formula	symmetry	system	theory	remark	result	measured
ordered Ga0.75Al0.25Sb0.75As0.25	Cm, No. 8	-	HISS	-	incompressibility 64 GPa	-
Sr2Au	Pnnm	-	r2SCAN+SOC	-	DOS within ~0.2 eV of EF 0.599 states/eV per atom	-
Ga2ZnAu2	P-3m1, No. 164	-	LDA	-	DOS within ~0.2 eV of EF 0.273 states/eV per atom	-
ilmenite-type MgGeO3	-	ε_biax = +3% in the (10-10) plane	ωB97X	-	calculated band gap 10.7 eV	unstrained MgGeO3 (Pbca): optical gap 5.68 eV (polycrystal, 295 K, diffuse reflectance)
AlB2N3	Cm	at 7.5 GPa	rev-vdW-DF2	without LO-TO splitting	highest Γ-point phonon frequency 1323 cm⁻¹	-
In5GaSe6	Cm	-	r2SCAN+D3(BJ)	-	mean separation ⟨d⟩ between gallium and its 4 closest neighbors 2.519 Å; mean separation ⟨d⟩ between indium and its 4 closest neighbors 2.674 Å	-
CoCu7	Fmmm	-	r2SCAN+rVV10	-	DOS within ~0.4 eV of EF 0.360 states/eV per atom; highest spin moment of any atom 1.893 Bohr magnetons	-
Sn4AuPd	P4/mmm, No. 123	-	HISS	-	calculated band gap 0.0 eV	-